Task: estimate the r2SCAN meta-GGA result for ZrTi3VN5 (space group I4mm).
Answer: electronic DOS in a window of about ±0.2 eV centered on the Fermi energy 0.431 states/eV per atom, spin polarization near the Fermi level 9.02 % and maximum local spin moment 1.383 μ_B

Task: estimate the r2SCAN+rVV10 result for hexagonal tantalum phosphide (space group P-6m2, no. 187) (at p = 10 GPa).
Answer: electronic DOS in a window of about ±0.2 eV centered on the Fermi energy 0.131 states/eV per atom

Task: estimate the AM05 result for tetragonal Zr2W3N5 (space group I4/mmm, no. 139) (using the Zr2Nb3N5 cell parameters).
Answer: electronic DOS in a window of about ±0.2 eV centered on the Fermi energy 0.580 states/eV per atom

Task: estimate the DFT (PBEsol) result for tetragonal NbRu2Al (space group P4/mmm, no. 123) (+1.2% axial strain in the [100] direction).
Answer: electronic DOS in a window of about ±0.2 eV centered on the Fermi energy 0.310 states/eV per atom

Task: estimate the AM05 result for cubic Laves phase CaNi2 (at p = 1.5 GPa).
Answer: electronic DOS in a window of about ±0.2 eV centered on the Fermi energy 0.869 states/eV per atom

Q: What does r2SCAN meta-GGA give for tetragonal MoVN2 (space group P4/mmm, no. 123) (remark: doubtful)?
A: The electronic DOS in a window of about ±0.2 eV centered on the Fermi energy is 0.725 states/eV per atom.

Task: estimate the optB88-vdW result for δ′-niobium nitride (space group P63/mmc, no. 194).
Answer: electronic DOS in a window of about ±0.2 eV centered on the Fermi energy 0.324 states/eV per atom, mean magnitude of the group velocity on the Fermi surface 3.997 10⁵ m/s, Hill-averaged shear modulus GH 173.9 GPa, Hill-averaged Young's modulus 439.3 GPa, C11 455.6 GPa and C12 257.8 GPa
As measured, NbN (hexagonal epsilon-NbN, P63/mmc) has a shear modulus of 200.5 GPa (ceramic, 300 K, ultrasonic interferometry). As measured, NbN (hexagonal) has a Young's modulus of 480 GPa.

Q: What does rev-vdW-DF2 give for trigonal HfWS3Se (space group P3m1, no. 156)?
A: The electronic DOS in a window of about ±0.2 eV centered on the Fermi energy is 0.317 states/eV per atom.

Q: What does optB86b-vdW give for hexagonal dimanganese arsenide (space group P-62m, no. 189)?
A: The electronic DOS in a window of about ±0.2 eV centered on the Fermi energy is 0.939 states/eV per atom, the spin polarization near the Fermi level is -63.60 % and the maximum local spin moment is 3.014 μ_B.
When Mn2As (Cu2Sb (C38) type, P4/nmm) is measured, the ordered moment is 3.5 μB (for Mn, 298 K, B site, neutron diffraction).

Task: estimate the WC result for ZrSnS4 (space group Cmmm).
Answer: electronic DOS in a window of about ±0.2 eV centered on the Fermi energy 0.099 states/eV per atom

Task: estimate the SCAN result for ZnCo3C (space group Pm-3m).
Answer: electronic DOS in a window of about ±0.2 eV centered on the Fermi energy 0.722 states/eV per atom, spin polarization near the Fermi level -55.73 % and maximum local spin moment 1.514 μ_B

Task: estimate the vdW-DF-cx result for Fe2CoPd (space group P4/mmm) (-4.5% biaxial strain in the (001) plane, other dimensions held).
Answer: electronic DOS in a window of about ±0.2 eV centered on the Fermi energy 0.895 states/eV per atom, mean magnitude of the group velocity on the Fermi surface 3.011 10⁵ m/s, spin polarization near the Fermi level -57.01 % and maximum local spin moment 2.677 μ_B

Q: What does DFT (PBEsol) give for rutile-type iridium oxide (+1.5% equibiaxial strain in (001), other strain components zero)?
A: The electronic DOS in a window of about ±0.2 eV centered on the Fermi energy is 0.505 states/eV per atom, the strain energy Es is 8.281 meV atom⁻¹ and the mean in-plane normal stress in the tension-positive convention is 8.523 GPa.

Task: estimate the RPBE result for tetragonal CFTS (space group I-42m, no. 121) (+3% axial strain in the [110] direction).
Answer: electronic DOS in a window of about ±0.2 eV centered on the Fermi energy 0.287 states/eV per atom, spin polarization near the Fermi level -60.12 % and maximum local spin moment 3.178 μ_B

Task: estimate the r2SCAN meta-GGA result for trigonal NbZr2O6 (space group P-3m1, no. 164) (biaxial ε∥ = +1%, (11-20) plane).
Answer: electronic DOS in a window of about ±0.2 eV centered on the Fermi energy 0.668 states/eV per atom

Q: What does DFT (PBE) give for tetragonal Pd3Ni3Mn2N2 (space group P4mm, no. 99) (using the Pd3Ni3Zn2N2 cell parameters)?
A: The electronic DOS in a window of about ±0.2 eV centered on the Fermi energy is 0.656 states/eV per atom, the spin polarization near the Fermi level is -42.23 % and the maximum local spin moment is 4.177 μ_B.

Q: What does r2SCAN meta-GGA give for face-centered cubic palladium (-0.5% axial strain in the [111] direction)?
A: The electronic DOS in a window of about ±0.2 eV centered on the Fermi energy is 2.071 states/eV per atom, the mean magnitude of the group velocity on the Fermi surface is 2.888 10⁵ m/s, the strain energy Es is 0.175 meV atom⁻¹ and the σ (uniaxial, tension positive) is -0.809 GPa.

Q: What does DFT (PBEsol) give for Ni2CuSn (space group F-43m) (at 4 GPa)?
A: The electronic DOS in a window of about ±0.2 eV centered on the Fermi energy is 0.546 states/eV per atom and the mean magnitude of the group velocity on the Fermi surface is 6.208 10⁵ m/s.

Q: What does RPBE give for tetragonal SrAg2Si2 (space group I4/mmm, no. 139) (+3% equibiaxial strain in (001), other strain components zero)?
A: The electronic DOS in a window of about ±0.2 eV centered on the Fermi energy is 0.320 states/eV per atom.

Q: What does revTPSS give for hexagonal diamond tin (space group P63/mmc, no. 194) (remark: doubtful)?
A: The electronic DOS in a window of about ±0.2 eV centered on the Fermi energy is 0.047 states/eV per atom.

Task: estimate the LDA (VWN) result for cubic AuLiGa (space group F-43m, no. 216) (using the AuZnGa cell parameters).
Answer: electronic DOS in a window of about ±0.2 eV centered on the Fermi energy 0.432 states/eV per atom and mean magnitude of the group velocity on the Fermi surface 8.638 10⁵ m/s

Q: What does optB88-vdW give for YZn5 (space group P6/mmm)?
A: The electronic DOS in a window of about ±0.2 eV centered on the Fermi energy is 0.321 states/eV per atom.

Task: estimate the DFT (PBEsol) result for monoclinic ordered TiSi0.5Ge0.5 (space group C2/m, no. 12) (biaxial ε∥ = -3.6%, (010) plane).
Answer: electronic DOS in a window of about ±0.2 eV centered on the Fermi energy 0.481 states/eV per atom, strain energy Es 26.71 meV atom⁻¹ and mean in-plane normal stress in the tension-positive convention -7.950 GPa

Q: What does PBE+D3(BJ) give for monoclinic Sc2Bi2As3Br3 (space group C2/m, no. 12) (using the Sc2Bi2As3I3 cell parameters)?
A: The electronic DOS in a window of about ±0.2 eV centered on the Fermi energy is 0.131 states/eV per atom.